Simulation summary

trigonal SrNb2O6 in P-31m, trigonal | DFT-HSE06 | theoretical min. direct gap: 5.30 eV | theoretical Eg (with SOC): 5.29 eV; vs experiment: SrNb2O6 (P21/c): band gap 4.18 eV (powder, UV-vis diffuse reflectance absorption edge)
orthorhombic Ca2SiS4 in Pnma, orthorhombic, (121) surface plane | DFT-r2SCAN | ionization potential: 5.58 eV
rhombohedral TiSnO3 in R-3, rhombohedral | DFT-HSE06 | atomic volume: 17.1 Å^3/atom
orthorhombic TaCo5 in Pmmn, orthorhombic, (130) surface plane | DFT-r2SCAN | work function: 4.93 eV
triclinic Gd12Al17Si3O45N3 in P1, triclinic | DFT-HSE06 | theoretical min. direct gap: 4.16 eV | theoretical Eg (with SOC): 4.16 eV
orthorhombic Re23OsAl24Si24 in Amm2, orthorhombic | DFT-r2SCAN | B0: 223 GPa
rhombohedral Hf2Zr7InC8Sb in R3m, rhombohedral | DFT-r2SCAN | D_calc: 7.82 g/cm^3 | ΔE vs. competing phases: 22 meV per atom | crystal binding energy relative to isolated atoms: 7.17 eV per atom | DOS at the Fermi level: 0.25 per eV per atom
orthorhombic Co3SiN4 in Pmn2_1, orthorhombic | DFT-r2SCAN | modulus of rigidity (G): 61 GPa | Young's modulus E: 164 GPa
NaBiSe2 in R-3m | r²SCAN+rVV10 | ionisation energy of a hydrogen-like donor: 3.7 meV | effective donor Bohr radius aD: 57.0 Å | static permittivity εs in the screened Coulomb potential of a point charge: 35.6
Ho5Pt3 in P4/ncc | DFT-PBEsol | heat of formation: -1.03 eV per atom
rhombohedral CsK2Cu3P2 in R-3m, rhombohedral | DFT-HSE06 | theoretical bandgap: 1.99 eV
orthorhombic Mn8Si in Fmm2, orthorhombic, (001) surface plane | RPBE (remark: relaxed again to a volume 10% smaller than its try's) | RPBE-calculated oxygen adsorption energy ΔE_O*: -1.41 eV | RPBE-calculated carbon adsorption energy ΔE_C*: 0.47 eV | ΔE_C* − ΔE_O* (RPBE): 1.88 eV